First-principles data

LAK run on CsCrTeO6 [P312], at 5 gigapascals finished: largest spin moment on one atom = 1.224 μB
BLYP run on Nb8Au [I4/mmm] finished: calculated band gap = 0.00 eV
PBEsol run on Zr2RuPt3Si4 [P-4m2], at 10 gigapascals finished: calculated band gap = 0.00 eV
r²SCAN+SOC run on PtCu3 [Pm-3m], +3% axial strain in the [110] direction finished: density of states within about 0.2 eV of the Fermi level = 0.443 states/eV per atom
AM05 run on Fe2TlTe3 [Cmcm], 90° spiral magnetic order finished: net magnetic moment = 0.00 μB/atom
LDA run on Sn3ZnS4 [Pm-3m] finished: bulk modulus = 69 GPa
MACE-MPA-0 (machine-learned potential) run on Ti3GaN [Cmcm] finished: volume = 13.8 Å³/atom
MS2 run on HfW3N4 [C2/m] finished: density of states within about 0.2 eV of the Fermi level = 0.382 states/eV per atom
LDA run on Ruddlesden-Popper barium orthostannate [I4/mmm], uniaxially strained by +2% along [110], zero transverse strain finished: mean electron effective mass = 0.37 m_e
MACE-MPA-0 (machine-learned potential) run on Cs2TiWN4 [I-4] (remark: without LO-TO splitting) finished: highest zone-center phonon frequency = 1024 cm-1
HSE06 run on MgZn4Se5 [I4/mmm] (remark: doubtful: it includes the strain energy of another functional's geometry) finished: formation energy = -0.71 eV/atom
OFR2 run on Sb2O3 [C2/m] finished: calculated band gap = 1.23 eV; vs expt.: Sb2O3 (Fd-3m): optical gap = 4.0 eV (roughly, for indirect transitions, at an unstated temperature, by optical measurements)
r²SCAN run on WS2, sheet, -1% biaxial strain in its plane finished: electron affinity = 3.79 eV
r²SCAN+rVV10 run on Mo2Ta2S3Te5 [P3m1] finished: formation energy = -0.58 eV/atom
DD-RSH-CAM run on TlNiInF6 [P312], keeping the TlNiGaF6 lattice finished: net magnetic moment = 0.22 μB/atom
PBE+U run on EuIr2SiGe [P4/nmm] finished: lattice constant a = 4.234 Å, lattice constant c = 10.24 Å
r²SCAN run on Co2OS [Pmmn] finished: volume = 10.4 Å³/atom
MEAM (force field) run on TiNi5 [Cmmm] (remark: without LO-TO splitting) finished: highest zone-center phonon frequency = 342 cm-1
r²SCAN-L run on CrCo [Pm-3m], keeping the CrAl lattice finished: net magnetic moment = 0.72 μB/atom
PBEsol run on ScCo2C [P6_222], at 2.5 gigapascals finished: volume = 11.0 Å³/atom
HSE06@PBE run on Tl3AsSe3 [R3m] finished: calculated band gap = 0.74 eV; vs expt.: band gap = 1.3 eV
PET-OMat-S (machine-learned potential) run on NaCaSbCl6 [P312] finished: shear modulus (Hill average) = 6.85 GPa, Young's modulus (Hill average) = 18.03 GPa, elastic constant C11 = 33.20 GPa, elastic constant C12 = 17.18 GPa, elastic constant C13 = 9.53 GPa, elastic constant C33 = 18.65 GPa
PBEsol run on YGaBr6 [Fm-3m] finished: volume = 36.6 Å³/atom
HSE06 run on hafnium disulfide [Pnma] finished: calculated smallest direct gap = 1.249 eV
PBEsol run on Li5SbO4 [C2/m] finished: density of states within about 0.2 eV of the Fermi level = 0.340 states/eV per atom
PBEsol run on Pd6Cu2B [Fm-3m] (remark: without LO-TO splitting) finished: highest zone-center phonon frequency = 615 cm-1
PBEsol run on TiSiO4 [Cmmm] finished: volume = 9.1 Å³/atom
rev-vdW-DF2 run on V6OsCo [Pm-3] finished: density of states within about 0.2 eV of the Fermi level = 0.888 states/eV per atom
HLE17 run on B5P2AsSb2 [Imm2] finished: mean electron effective mass = 0.40 m_e
WC run on SrAuIn [Pnma], +1.5% biaxial strain in the (001) plane finished: density of states within about 0.4 eV of the Fermi level = 0.510 states/eV per atom
evGW@r²SCAN run on 8H-ZnS [P63mc], started as P63mc finished: calculated smallest direct gap = 3.859 eV; vs expt.: band gap = 3.83 eV (8H)
mBEEF run on La4RhAg3 [Pmm2], -1.5% biaxial strain in the (100) plane finished: density of states within about 0.2 eV of the Fermi level = 0.798 states/eV per atom